Calculated properties

Task: estimate the r²SCAN result for NiGaSe$_{2}$ (nickel gallium selenide) (space group No. 43).
Answer: average volume per atom 20.9 Å³/atom

Q: What does HSE give for ordered MnAl$_{0.5}$Ga$_{0.5}$ (space group No. 123) (remark: doubtful)?
A: The average volume per atom is 15.9 Å³/atom.

Q: What does SevenNet-0 (machine-learned potential) give for Re$_{8}$Ge (rhenium germanide) (space group No. 139)?
A: The average volume per atom is 15.0 Å³/atom.

Task: estimate the r²SCAN result for AlSnO$_{3}$ (aluminum tin oxide) (space group No. 162).
Answer: average volume per atom 13.8 Å³/atom

Q: What does GGA-PBEsol give for MnAg$_{3}$Se$_{4}$ (manganese silver selenide) (space group No. 121) (AFM, alternating (110) planes)?
A: The average volume per atom is 23.7 Å³/atom.

Task: estimate the r2SCAN+D3(BJ)-ATM result for C$_{6}$H$_{10}$Cl$_{4}$N$_{4}$Sn (space group No. 2).
Answer: average volume per atom 13.6 Å³/atom

Task: estimate the HSE result for rutile SnO2 (space group P42/mnm) (-1.5% biaxial strain in the (100) plane).
Answer: average volume per atom 11.9 Å³/atom
When unstrained SnO2 (P42/mnm) is measured, the volume is 11.92 Å³/atom (diffraction).

Q: What does r²SCAN give for intermetallic V$_{4}$Fe$_{5}$Ga (space group No. 123) (remark: doubtful)?
A: The average volume per atom is 12.6 Å³/atom.

Q: What does rVV10 give for C10H6N2O4 (space group P-1)?
A: The average volume per atom is 9.9 Å³/atom.
In the lab, it shows a volume of 10.78 Å³/atom (diffraction).

Task: estimate the PET-MAD-S 1.6 (machine-learned potential) result for intermetallic AuCu$_{5}$Sn$_{6}$ (space group No. 12).
Answer: average volume per atom 19.4 Å³/atom

Task: estimate the SevenNet-0 (machine-learned potential) result for NaAu$_{2}$PO$_{4}$ (space group No. 121).
Answer: average volume per atom 14.2 Å³/atom

Q: What does SOGGA give for ZrNb$_{2}$AlC$_{2}$ (zirconium niobium aluminum carbide) (space group No. 194)?
A: The average volume per atom is 13.7 Å³/atom.

Task: estimate the MACE-MPA-0 (machine-learned potential) result for intermetallic InSnBi (space group No. 62) ((010) biaxial strain, ε = +0.5%).
Answer: average volume per atom 30.2 Å³/atom

Q: What does rev-vdW-DF2 give for HfZr$_{2}$S$_{5}$Te (space group No. 1) ((001) biaxial strain, ε = +1%)?
A: The average volume per atom is 24.5 Å³/atom.

Task: estimate the r²SCAN result for PbHgZn2Se4 (space group P3m1).
Answer: average volume per atom 27.9 Å³/atom

Task: estimate the MACE-MPA-0 (machine-learned potential) result for MgCdZnS$_{3}$ (magnesium cadmium zinc sulfide) (space group No. 186).
Answer: average volume per atom 23.2 Å³/atom

Task: estimate the GGA-PBEsol result for ordered Ba$_{0.25}$Ca$_{0.75}$Se (space group No. 65).
Answer: average volume per atom 27.8 Å³/atom

Task: estimate the HSE result for Pb2Hg6Se4Te3S (space group Fmm2).
Answer: average volume per atom 33.6 Å³/atom

Q: What does r²SCAN give for SnGe$_{5}$SeTe$_{5}$ (space group No. 6)?
A: The average volume per atom is 28.1 Å³/atom.

Q: What does EAM (force field) give for intermetallic Ti$_{3}$Cu$_{4}$ (space group No. 139) (uniaxial strain ∥ [001]: -1.6%)?
A: The average volume per atom is 14.4 Å³/atom.
Measurements on unstrained Ti3Cu4 (I4/mmm) find a volume of 13.86 Å³/atom (diffraction).

Task: estimate the PET-OMAD-S+D3(BJ) (machine-learned potential) result for C$_{6}$H$_{7}$N$_{3}$OS (space group No. 14) (pressure: 4 GPa) (remark: doubtful: it relaxed to a cell whose proportions differ from the given one's by over 8%).
Answer: average volume per atom 8.3 Å³/atom
In the lab, C6H7N3OS (P21/c) at ambient pressure shows a volume of 10.95 Å³/atom (293 K, diffraction).

Task: estimate the HSE06+D3(BJ) result for PdTeSe (space group P-3m1).
Answer: average volume per atom 20.7 Å³/atom

Q: What does r²SCAN give for Zn$_{2}$HgS$_{3}$ (zinc mercury sulfide) (space group No. 1)?
A: The average volume per atom is 19.6 Å³/atom.

Task: estimate the GGA-PBEsol result for Hf$_{2}$VWNi$_{2}$Si$_{6}$ (space group No. 8).
Answer: average volume per atom 14.3 Å³/atom

Q: What does MACE-MPA-0 (machine-learned potential) give for CuZnScSe$_{3}$ (copper zinc scandium selenide) (space group No. 8)?
A: The average volume per atom is 24.2 Å³/atom.

Task: estimate the GGA-PBEsol result for intermetallic LaYRh$_{2}$In$_{4}$ (space group No. 12) (pressure: 3 GPa).
Answer: average volume per atom 21.1 Å³/atom

Task: estimate the HSE06+D3(BJ) result for 2H-TaS2 (space group P63/mmc) (+0.5% biaxial strain in the (0001) plane).
Answer: average volume per atom 18.1 Å³/atom
In experiments on unstrained TaS2 (P63/mmc), the volume is 19.18 Å³/atom (diffraction).

Task: estimate the PET-OMat-S (machine-learned potential) result for SrMgLi2Ga2 (space group P-3m1, No. 164).
Answer: average volume per atom 22.7 Å³/atom

Task: estimate the r²SCAN result for intermetallic NbMo$_{5}$Ir$_{2}$ (space group No. 115).
Answer: average volume per atom 15.6 Å³/atom

Task: estimate the SevenNet-0 (machine-learned potential) result for Ba$_{2}$MgS$_{2}$Br$_{2}$ (space group No. 139).
Answer: average volume per atom 30.6 Å³/atom

Q: What does GGA-PBEsol give for LaLuO$_{3}$ (lanthanum lutetium oxide) (space group No. 156) ((11-20) biaxial strain, ε = -0.8%)?
A: The average volume per atom is 14.2 Å³/atom.

Q: What does PET-MAD-S 1.6 (machine-learned potential) give for MgSnF$_{6}$ (magnesium tin fluoride) (space group No. 123) (ordered, space group P4/mmm, 33% unlike pairs)?
A: The average volume per atom is 16.1 Å³/atom.